Simulation summary

crystal  symmetry  case  functional  calculated bandgap energy [eV]  measured
Cd2Si2SbAs3  C2  -  DFT-HSE06  1.12  -
ScFe₂Si₂  #139  -  DFT-r2SCAN  0.00  -
Tl₄OF₂  #122  -  DFT-HSE06  1.80  -
dimercury sulfate  #13  -  DFT-HSE06  3.12  -
Cs2BiCuCl6  P4/mmm  -  HSEsol  0.82  -
Cs₂Rh₃Hg₂Pb₅  #191  -  DFT-r2SCAN  0.00  -
LiBO2  Pna21  start: r²SCAN  GW (G₀W₀@r2SCAN)  11.59  LiBO2 (P21/c): optical gap = 7.56 eV (vacuum-UV transmission cutoff)
AgMoO₂F₄  #12  -  r2SCAN+U  0.53  -